Simulation summary

When Ta5Te4 (space group I4/m) is calculated with PBEsol, the ΔEf is -0.2 eV/atom.
When ordered Zr0.5Ti0.5Se3 (space group P-1) is calculated with MS1 (remark: doubtful: it includes the strain energy of another functional's geometry), the ΔEf is -1.0 eV/atom.
We ran PBEsol on AuCoS2 (space group R-3m) and found that its ΔEf is -0.4 eV/atom.
When Y4SiSe3 (space group I4/mmm) is calculated with PBEsol, the ΔEf is -1.7 eV/atom.
We ran r2SCAN on Hf2Ta3Nb3C8 (space group C2/m) and found that its ΔEf is -0.8 eV/atom.
When HfTi5Zr2O2 (space group I4/mmm) is calculated with PBEsol, the ΔEf is -1.1 eV/atom.
We ran PBEsol on TmS (space group Fm-3m) and found that its ΔEf is -2.3 eV/atom.
We ran HSE06 on CsHIF7 (space group P-1) and found that its ΔEf is -1.9 eV/atom.
When Cs2TlMnCl6 (space group Fm-3m) is calculated with r2SCAN, the ΔEf is -1.8 eV/atom.
We ran SCAN+rVV10 on CdSiN2 (space group Pna21) (remark: doubtful: it includes the strain energy of another functional's geometry) and found that its ΔEf is -0.8 eV/atom.
We ran LDA on Mg3LuSc2N3O3 (space group C2/m) and found that its ΔEf is -2.6 eV/atom.
When BaLa2O2 (space group I4/mmm) is calculated with PBEsol, the ΔEf is -2.2 eV/atom.
Measurements on RhGa3 (P42/mnm) find a formation enthalpy of -179 kJ/mol (by direct synthesis calorimetry). When RhGa3 (space group P42/mnm) is calculated with r2SCAN+SOC (remark: doubtful: it includes the strain energy of another functional's geometry), the ΔEf is -0.4 eV/atom.
When Ti3Mo2Si3C8 (space group P3m1) is calculated with PBEsol, the ΔEf is 0.1 eV/atom.
When FePd4Ni7 (space group P2/m) is calculated with HSE06 (remark: doubtful: it includes the strain energy of another functional's geometry), the ΔEf is -0.2 eV/atom.
We ran r2SCAN on Cu4Zn2Sn2SeS3Te4 (space group Cm) and found that its ΔEf is -0.4 eV/atom.
We ran LDA on CsHgFCl2 (space group P21/m) (remark: doubtful: it includes the strain energy of another functional's geometry) and found that its ΔEf is -1.7 eV/atom.
When Sn3Sb2Se6 (space group P-31m) is calculated with PET-MAD-S 1.6 (machine-learned potential), the ΔEf is -0.3 eV/atom.
We ran PBEsol on Hf2TaGe2 (space group P4/mbm) and found that its ΔEf is -0.7 eV/atom.
We ran PBEsol on VMoMn2Co12 (space group Imm2) (remark: doubtful) and found that its ΔEf is -0.1 eV/atom.
We ran HSE06 on Zr3PdHg4 (space group I4/mmm) (remark: doubtful: it includes the strain energy of another functional's geometry) and found that its ΔEf is -0.2 eV/atom.
When Co3NiPt4 (space group I4/mmm) is calculated with PBEsol, the ΔEf is -0.1 eV/atom.
When TiCr2Te2S4 (space group Cm) is calculated with PET-OMat-S (machine-learned potential) (remark: doubtful: it includes the strain energy of another functional's geometry), the ΔEf is -0.7 eV/atom.
When RbSnCl3 (space group P21/m) is calculated with MACE-MPA-0+D3(BJ) (machine-learned potential), the ΔEf is -1.6 eV/atom.
We ran r2SCAN+SOC on Pd3Au3Ag (space group P63/m) (remark: doubtful: it includes the strain energy of another functional's geometry) and found that its ΔEf is -0.1 eV/atom.
When Y3NpSb4 (space group Pm-3m) is calculated with PET-OMat-S (machine-learned potential), the ΔEf is -0.9 eV/atom.
When a freestanding sheet of TaSn3S2Se6 (space group P2/m) (1 layer) is calculated with r2SCAN+D3(BJ)+SOC, the ΔEf is -0.5 eV/atom.
We ran MACE-MPA-0 (machine-learned potential) on SrIr2O6 (space group P-31m) and found that its ΔEf is -1.4 eV/atom.
We ran r2SCAN on Li2RaGeSe4 (space group I-42m) and found that its ΔEf is -1.3 eV/atom.
When BaBi2As (space group C2/m) is calculated with HSE06 (remark: doubtful: it includes the strain energy of another functional's geometry), the ΔEf is -0.5 eV/atom.
When RbLi2BiCl6 (space group R-3) is calculated with LDA (remark: doubtful: it includes the strain energy of another functional's geometry), the ΔEf is -1.7 eV/atom.
We ran LDA on Pb2SnSTeSe (space group Cm) (remark: doubtful: it includes the strain energy of another functional's geometry) and found that its ΔEf is -0.4 eV/atom.